Calculated properties

SiC [Imm2], -1.5% biaxial strain in the (001) plane
functional: GGA-PBEsol
volume: 11 Å^3/atom
expt.: unstrained SiC (24-layer polytype, R3m): volume 10.37 Å³/atom (diffraction)

NaCuC$_2$ [P4/mmm], +1% uniaxial strain along [100], other dimensions held
functional: r2SCAN meta-GGA
strain energy per atom: 0.239 meV/atom
axial stress under uniaxial loading (tensile positive): 0.446 GPa

KRbAg$_2$O$_4$ [Amm2]
functional: DFT-LDA
G$_H$: 15.57 GPa
Young's modulus (Voigt–Reuss–Hill average): 41.29 GPa
highest Γ-point phonon frequency of the simulation cell: 607.4 cm^-1
ν$_{VRH}$: 0.326
longitudinal sound speed in the polycrystalline material: 3.624 km s⁻¹
polycrystalline shear wave velocity: 1.842 km s⁻¹

SiS$_2$ [Pna2$_1$]
functional: PET-OMat-S+D3(BJ) (machine-learned potential)
volume: 21 Å^3/atom
expt.: SiS2 (I-42d): volume 21.34 Å³/atom (diffraction)

MgF$_2$ [Pa$\bar{3}$]
functional: optB88-vdW
calculated bandgap energy: 6.8 eV
expt.: MgF2 (P42/mnm): band gap 12.2 eV

beta-NiAs$_2$
functional: GGA-PBEsol
calculated bandgap energy: 0.0 eV
expt.: band gap 0.05 eV (β, rammelsbergite, marcasite type, ceramic, thermal gap, approximate, from data at 400-500 K, resistivity vs temperature)

InAl2N3 [P-3m1], +3% uniaxial strain along [1-100], other dimensions held
functional: HSE06 hybrid DFT
calculated bandgap energy: 3.5 eV

SrMgZn$_2$Ge$_2$ [P$\bar{3}$m1]
functional: GGA-PBEsol
elastic stiffness coefficient c$_{33}$: 58.16 GPa
elastic stiffness coefficient c$_{44}$: 31.97 GPa
ħω_p (directional average): 3.332 eV
free-carrier plasma energy in the ab plane: 3.688 eV
bare c-axis plasma frequency ω$_p$,c: 2.471 eV
orientation-averaged ρλ product: 28.30 10⁻¹⁶ Ω m²

barium hexafluorostannate (BaSnF6) [#166], +2% strain along the [11-20] axis, no transverse cell relaxation
functional: r2SCAN meta-GGA
remark: without LO-TO splitting
highest optical phonon frequency at Γ: 578 cm^-1

InGaN2 [P3m1]
functional: r2SCAN meta-GGA
lattice parameter along the a axis: 3.365 Å
cell parameter along the c axis: 5.510 Å
ρ: 6.532 g cm⁻³
average nearest-neighbor distance: 1.998 Å
min. In–1NN distance: 2.107 Å
maximum first-shell bond length around indium: 2.178 Å

KLiGeF6 [P312]
functional: GGA-PBEsol
volume: 15 Å^3/atom

Sr$_2$Mg$_3$O$_5$ [Immm], +1.6% uniaxial strain along [001]
functional: rVV10
calculated bandgap energy: 1.7 eV

Ca$_2$Cu$_2$AsSb [P$\bar{6}$m2], +2.4% biaxial strain in the (10-10) plane
functional: MACE-MPA-0 (machine-learned potential)
volume: 23 Å^3/atom

Nb$_3$Mo$_4$ [R$\bar{3}$m]
functional: GGA-PBEsol
N(E) within ~0.2 eV of E$_F$: 0.523 states/eV per atom
G$_H$: 96.13 GPa
Young's modulus (Voigt–Reuss–Hill average): 254.2 GPa
elastic stiffness coefficient c$_{11}$: 367.0 GPa
elastic stiffness coefficient c$_{12}$: 165.1 GPa
elastic stiffness coefficient c$_{13}$: 192.3 GPa

BAlAs$_2$ [Pmm2]
functional: GGA-PBEsol
remark: without LO-TO splitting
highest optical phonon frequency at Γ: 622 cm^-1

Al3BN2P2 [P-4m2], at 8 GPa
functional: r2SCAN meta-GGA
calculated smallest valence-to-conduction band gap at the same k-point: 0.715 eV

fcc Au, -1.5% uniaxial strain along [001]
functional: OFR2
resistivity–mean free path product in the basal plane: 8.357 10⁻¹⁶ Ω m²
ρλ product along [001]: 8.476 10⁻¹⁶ Ω m²

Mg3WN3 [Cmcm]
functional: GGA-PBEsol
enthalpy of formation: -0.7 eV per atom

Ti$_3$Mn [Immm], at 3 GPa
functional: HSE06 hybrid DFT
volume: 15 Å^3/atom

KLiTe [P$\bar{6}$m2]
functional: RPA@r²SCAN
remark: doubtful: it includes the strain energy of another functional's geometry
enthalpy of formation: -1.2 eV per atom

Ta$_3$Pd$_2$ [I4/mmm]
functional: r²SCAN-L
N(E) within ~0.2 eV of E$_F$: 0.712 states/eV per atom

Hf3ZrSn2 [P-4m2], -1% biaxial strain in the (001) plane
functional: r2SCAN meta-GGA
lowest ω$_{opt}$(Γ) (< 0 if imaginary): 63.67 cm^-1

Mg$_3$ZnZr$_4$Bi$_4$ [I4mm]
functional: PET-OMat-S (machine-learned potential)
lowest ω$_{opt}$(Γ) (< 0 if imaginary): 47.38 cm^-1

Ca$_3$Ag$_2$Si [P4/mmm]
functional: GGA-PBEsol
ρλ product along [001]: 24.89 10⁻¹⁶ Ω m²